DFT results

Q: What does DFT-PBEsol give for zinc-blende ZnSe [F-43m] (+2.4% uniaxial strain along [110])?
A: The volume is 22.6 Å³/atom.
Measurements on unstrained ZnSe (F-43m) find a volume of 22.76 Å³/atom (diffraction).